- Li₃Co₂NiO₆ (space group C2/m): DFT-PBEsol lattice constant a 12.48 angstrom, unit-cell parameter b 2.808 angstrom, unit-cell parameter c 5.643 angstrom, ρ 5.051 g/cm^3, mean nearest-neighbour (NN) spacing 1.932 angstrom, lattice parameter β (conventional cell) 102.7 deg
- Mg₂ZnO₃ (space group Immm), -1% biaxial strain in the (010) plane: DFT-PBE lattice constant a 2.999 angstrom, unit-cell parameter b 4.312 angstrom, unit-cell parameter c 8.982 angstrom, ρ 4.632 g/cm^3, mean nearest-neighbour (NN) spacing 2.107 angstrom, shortest O–neighbor distance in the first coordination shell 2.096 angstrom
- HgMn₅O₈ (space group F4̄3m): PBE+U lattice constant a 8.844 angstrom
- Ni3Sb4O6F6 (space group I-43m): PBE+U lattice constant a 8.196 angstrom; vs observed: a = 8.078 Å (293 K, diffraction)
- ordered WSe₀.₅Te₁.₅ (space group P3̄m1), at 2 GPa: PBE+D3(BJ) lattice constant a 3.407 angstrom, unit-cell parameter c 26.45 angstrom, ρ 10.36 g/cm^3, mean nearest-neighbour (NN) spacing 2.651 angstrom, shortest Te–neighbor distance in the first coordination shell 2.701 angstrom, maximum first-shell Te–neighbour separation r_max 2.708 angstrom
- Sn₄Ge₃C (space group P4̄3m), -1.2% uniaxial strain along [111]: DFT-PBEsol lattice constant a 5.827 angstrom, ρ 5.916 g/cm^3, mean nearest-neighbour (NN) spacing 2.402 angstrom, shortest Sn–neighbor distance in the first coordination shell 2.275 angstrom, maximum first-shell Sn–neighbour separation r_max 2.283 angstrom, strain averaged over the two transverse directions 0.301 %
- ordered Sc₀.₆In₀.₄N (space group R3̄m): DFT-PBE lattice constant a 3.267 angstrom, unit-cell parameter c 39.38 angstrom, ρ 5.947 g/cm^3, mean nearest-neighbour (NN) spacing 2.279 angstrom
- V₂RuCoSi₂ (space group R3̄m): DFT-PBEsol lattice constant a 3.770 angstrom, unit-cell parameter c 20.83 angstrom, ρ 6.179 g/cm^3, mean nearest-neighbour (NN) spacing 2.383 angstrom, shortest Ru–neighbor distance in the first coordination shell 2.436 angstrom, maximum first-shell Ru–neighbour separation r_max 2.538 angstrom
- ordered TaW₀.₅Mo₀.₅S₄ (space group Pmm2), -3% biaxial strain in the (010) plane: r2SCAN+D3(BJ) lattice constant a 3.155 angstrom, unit-cell parameter b 12.30 angstrom, unit-cell parameter c 5.477 angstrom, ρ 7.016 g/cm^3, mean nearest-neighbour (NN) spacing 2.403 angstrom, shortest S–neighbor distance in the first coordination shell 2.397 angstrom
- Sr₂Ca₂V₃O₁₀ (space group I4/mmm): PBE+U lattice constant a 3.942 angstrom, unit-cell parameter c 27.27 angstrom
- Y₉Fe₁₀Si₁₀ (space group Immm): DFT-PBE lattice constant a 5.265 angstrom, unit-cell parameter b 13.20 angstrom, unit-cell parameter c 13.96 angstrom
- Ge2SbGaTe5 (space group P3m1), +0.75% biaxial strain in the (0001) plane: rev-vdW-DF2 lattice constant a 4.226 angstrom, unit-cell parameter c 16.62 angstrom, ρ 6.295 g/cm^3, mean nearest-neighbour (NN) spacing 2.936 angstrom, shortest Sb–neighbor distance in the first coordination shell 3.008 angstrom, maximum first-shell Sb–neighbour separation r_max 3.194 angstrom
- Zr₆CN₃ (space group R3), +2.25% uniaxial strain along [0001]: DFT-r2SCAN lattice constant a 5.645 angstrom, unit-cell parameter c 16.19 angstrom, ρ 6.706 g/cm^3, mean nearest-neighbour (NN) spacing 2.287 angstrom, shortest C–neighbor distance in the first coordination shell 2.299 angstrom, maximum first-shell C–neighbour separation r_max 2.332 angstrom
- ScGa2AlO6 (space group R3), -2.25% biaxial strain in the (0001) plane: DFT-PBEsol lattice constant a 4.928 angstrom, unit-cell parameter c 13.65 angstrom, ρ 5.331 g/cm^3, mean nearest-neighbour (NN) spacing 1.902 angstrom, shortest Ga–neighbor distance in the first coordination shell 1.905 angstrom, maximum first-shell Ga–neighbour separation r_max 2.068 angstrom
- MgTe (space group P63mc): DFT-PBE lattice constant a 4.605 angstrom, unit-cell parameter c 15.01 angstrom, ρ 3.660 g/cm^3, mean nearest-neighbour (NN) spacing 2.817 angstrom, shortest Te–neighbor distance in the first coordination shell 2.815 angstrom, maximum first-shell Te–neighbour separation r_max 2.820 angstrom; vs observed: MgTe (phase not stated): density = 3.86 g/cm³ (hexagonal)
- β-GaS, -1.5% biaxial strain in the (0001) plane: PBE+D3(BJ) lattice constant a 3.533 angstrom, unit-cell parameter c 15.52 angstrom, ρ 4.029 g/cm^3, mean nearest-neighbour (NN) spacing 2.325 angstrom, shortest S–neighbor distance in the first coordination shell 2.325 angstrom, maximum first-shell S–neighbour separation r_max 2.325 angstrom; vs observed: unstrained GaS (hexagonal (lamellar), P63/mmc): density = 3.86 g/cm³; unstrained GaS (hexagonal, P63/mmc): a = 3.587, c = 15.492 Å
- GaVGe2 (space group R3m): PBE+D3(BJ) lattice constant a 2.810 angstrom, unit-cell parameter c 28.59 angstrom, ρ 6.778 g/cm^3, mean nearest-neighbour (NN) spacing 2.701 angstrom, shortest Ge–neighbor distance in the first coordination shell 2.673 angstrom, maximum first-shell Ge–neighbour separation r_max 3.247 angstrom
- Fe₇Co₅Ni₂ (space group P2/m), -1% uniaxial strain along [001]: DFT-PBEsol lattice constant a 6.169 angstrom, unit-cell parameter b 2.806 angstrom, unit-cell parameter c 8.995 angstrom, ρ 8.701 g/cm^3, mean nearest-neighbour (NN) spacing 2.405 angstrom, shortest Ni–neighbor distance in the first coordination shell 2.391 angstrom
- ordered Hf₀.₅Ti₀.₅Ge₀.₅Si₁.₅ (space group C2): DFT (LDA) lattice constant a 4.912 angstrom, unit-cell parameter b 8.411 angstrom, unit-cell parameter c 4.990 angstrom, ρ 7.085 g/cm^3, mean nearest-neighbour (NN) spacing 2.581 angstrom, lattice parameter β (conventional cell) 119.4 deg
- Ag₅CuSn₂ (space group Pmm2), -1.5% biaxial strain in the (001) plane: DFT-PBEsol lattice constant a 4.641 angstrom, unit-cell parameter b 5.735 angstrom, unit-cell parameter c 5.209 angstrom, ρ 10.06 g/cm^3, mean nearest-neighbour (NN) spacing 2.836 angstrom, shortest Ag–neighbor distance in the first coordination shell 2.803 angstrom
- GdAgCl₄ (space group Pbcn): PBE+U lattice constant a 6.258 angstrom, unit-cell parameter b 15.98 angstrom, unit-cell parameter c 6.756 angstrom
- ordered Ta₀.₂₅Nb₀.₇₅Bi (space group Pmm2), -2% uniaxial strain along [001]: DFT-PBE lattice constant a 3.864 angstrom, unit-cell parameter b 3.879 angstrom, unit-cell parameter c 12.32 angstrom, ρ 11.65 g/cm^3, mean nearest-neighbour (NN) spacing 2.883 angstrom, shortest Bi–neighbor distance in the first coordination shell 2.878 angstrom
- ordered PbS₀.₂₅Se₀.₅Te₀.₂₅ (space group Pmm2), at 1.5 GPa: DFT-PBEsol lattice constant a 4.307 angstrom, unit-cell parameter b 12.16 angstrom, unit-cell parameter c 4.314 angstrom, ρ 8.425 g/cm^3, mean nearest-neighbour (NN) spacing 2.963 angstrom, shortest Pb–neighbor distance in the first coordination shell 2.892 angstrom
- Ta₂O₅ (space group I4/mmm): DFT-r2SCAN lattice constant a 5.246 angstrom, unit-cell parameter c 9.555 angstrom, ρ 5.580 g/cm^3, mean nearest-neighbour (NN) spacing 1.906 angstrom; vs observed: Ta2O5 (phase not stated): density = 8.2 g/cm³ (printed as specific gravity)
- Pd4GeSi (space group Pmmn), at 4 GPa: DFT-r2SCAN lattice constant a 4.295 angstrom, unit-cell parameter b 5.548 angstrom, unit-cell parameter c 7.170 angstrom, ρ 10.23 g/cm^3, mean nearest-neighbour (NN) spacing 2.488 angstrom, shortest Pd–neighbor distance in the first coordination shell 2.387 angstrom
- NbWMo₂Se₈ (space group Pmm2): PBE+D3(BJ) lattice constant a 3.317 angstrom, unit-cell parameter b 12.61 angstrom, unit-cell parameter c 5.746 angstrom, ρ 7.600 g/cm^3, mean nearest-neighbour (NN) spacing 2.538 angstrom, shortest Mo–neighbor distance in the first coordination shell 2.534 angstrom
- Na₅LiS₆ (space group Amm2), -1.5% biaxial strain in the (001) plane: DFT-PBE lattice constant a 5.237 angstrom, unit-cell parameter b 12.93 angstrom, unit-cell parameter c 7.647 angstrom, ρ 2.015 g/cm^3, mean nearest-neighbour (NN) spacing 2.498 angstrom, shortest Li–neighbor distance in the first coordination shell 2.780 angstrom
- tetragonal PbTiO3 (space group P4mm): DFT-PBEsol lattice constant a 3.875 angstrom, unit-cell parameter c 4.190 angstrom, ρ 7.997 g/cm^3, mean nearest-neighbour (NN) spacing 1.999 angstrom, shortest interatomic distance involving Pb 2.509 angstrom; vs observed: a = 3.902, c = 4.156 Å (tetragonal perovskite, single crystal, 298 K, neutron diffraction), density = 7.9 g/cm³ (single crystal)
- Cs₂Co₃SnF₁₂ (space group R3̄m): PBE+U lattice constant a 7.488 angstrom, unit-cell parameter c 19.50 angstrom
- ordered Sn₀.₂Ge₀.₂Si₀.₆ (space group R3m): DFT-PBEsol lattice constant a 4.028 angstrom, unit-cell parameter c 49.48 angstrom, ρ 3.949 g/cm^3, mean nearest-neighbour (NN) spacing 2.412 angstrom
- ordered Mg₀.₇₅Zn₀.₂₅S₀.₇₅Se₀.₂₅ (space group Pmm2): DFT-PBEsol lattice constant a 3.982 angstrom, unit-cell parameter b 8.038 angstrom, unit-cell parameter c 5.615 angstrom, ρ 2.896 g/cm^3, mean nearest-neighbour (NN) spacing 2.408 angstrom, shortest S–neighbor distance in the first coordination shell 2.342 angstrom
- AgCrSSe (space group R3m): DFT-PBEsol lattice constant a 3.582 angstrom, unit-cell parameter c 20.36 angstrom, ρ 5.965 g/cm^3, mean nearest-neighbour (NN) spacing 2.415 angstrom, shortest Ag–neighbor distance in the first coordination shell 2.384 angstrom, maximum first-shell Ag–neighbour separation r_max 2.384 angstrom